Calculated properties

IrCu2Al in F-43m, No. 216 / DFT-r2SCAN / N(E) within ~0.2 eV of E_F: 0.340 states/eV per atom / average Fermi velocity: 7.516 10⁵ m/s
MgCuAl in Imma, No. 74 / r2SCAN+rVV10 / N(E) within ~0.4 eV of E_F: 0.240 states/eV per atom
SnSi4 in Imma, No. 74, using the GeSi4 cell parameters / mTASK / N(E) within ~0.2 eV of E_F: 0.067 states/eV per atom
BaAgAuGa2 in Imm2, No. 44 / vdW-DF2 / N(E) within ~0.2 eV of E_F: 0.472 states/eV per atom
3R-MoSe2 in R3m, No. 160, +0.75% uniaxial deformation along [11-20] / rev-vdW-DF2 (remark: without LO-TO splitting) / highest Γ-point phonon frequency: 341 cm-1 [experimental value: MoSe2 (2H, P63/mmc): highest zone-centre phonon 353 cm⁻¹ (few layers, film, 2 layers, 300 K, confocal Raman)]
LiPF6 in Fm-3m / optB88-vdW / enthalpy of formation: -2.7 eV/atom [experimental value: LiPF6 (R-3): formation enthalpy -2296 kJ/mol (298.15 K)]
K2Li2SeTe in P4mm, No. 99, +1.2% uniaxial deformation along [110] / DFT-r2SCAN / average transverse strain: -0.257 %
CuNb3O8 in C2/c, No. 15 / DFT-r2SCAN / atomic volume: 12 Å³ per atom [experimental value: CuNb3O8 (P21/c): volume 11.67 Å³/atom (diffraction)]
HfSiGe2O8 in P2/m, No. 10 / DFT-r2SCAN / ρ: 6.847 g/cm³ / nearest-neighbor distance averaged over all atoms: 1.866 Å / lattice parameter along the a axis: 4.436 Å / lattice constant b: 2.915 Å / unit-cell parameter c: 8.999 Å / lattice angle β of the conventional cell: 90.25 degrees
ZrAgCuSn in F-43m, No. 216 / MACE-MPA-0 (machine-learned potential) / enthalpy of formation: -0.1 eV/atom
LiZnPO4 in I-4, No. 82 / MACE-MPA-0 (machine-learned potential) / enthalpy of formation: -2.3 eV/atom
Ca2AgO6I in R3, No. 146 / DD-r2SCANH / calculated lowest direct band-gap energy E_dir: 4.232 eV